Calculated properties

compound & space group & system & expt. & theory & result \\
\hline
blue gold (AuIn$_{2}$) & - & - & volume = 22.91 Å³/atom (diffraction) & HSE06 hybrid DFT & atomic volume 23.8 A^3/atom \\
InGa3AlAs2Sb3 & Cm & at 6 GPa & - & HSE06 hybrid DFT & calculated direct gap E$_{g}$,dir 1.397 eV \\
CdAl$_{4}$As$_{4}$S & R3m, #160 & -0.75% biaxial strain in the (0001) plane & - & r2SCAN meta-GGA & atomic volume 23.0 A^3/atom \\
CdTiO$_{3}$ & Cmc2$_{1}$, #36 & - & CdTiO3 (orthorhombic, Pnma): density = 6.5 g/cm³ (298 K) & r2SCAN meta-GGA & density 6.003 g cm⁻³; mean nearest-neighbour distance 2.003 Å; lattice constant a 3.053 Å; cell parameter along the b axis 14.28 Å; c lattice constant 5.286 Å; mean distance d$_{avg}$ of the 4 nearest atoms from the Cd site 2.243 Å \\
MgZn2N2 & P-3m1 & -1% biaxial strain in the (0001) plane & - & PBEsol+D3 & E$_{strain}$ 2.139 meV/atom; average of the two in-plane principal stresses (tension taken as positive) -3.076 GPa \\
Mn$_{2}$AlB$_{2}$ MAB phase & - & -1% uniaxial strain along [100] & - & r2SCAN meta-GGA & net spin moment 0.19 Bohr magnetons per atom \\
In$_{4}$GaSb$_{5}$ & R3m, #160 & - & - & r2SCAN meta-GGA & average DOS within approximately ±0.2 eV of the Fermi level 0.032 states/eV per atom; Hill-averaged shear modulus G$_{H}$ 23.58 GPa; isotropic Young's modulus in the Voigt–Reuss–Hill (VRH) scheme 60.22 GPa; C11 79.82 GPa; C12 29.21 GPa; C13 24.77 GPa \\
Li2BaS2 & P-3m1 & - & - & DFT (PBEsol) & atomic volume 22.1 A^3/atom \\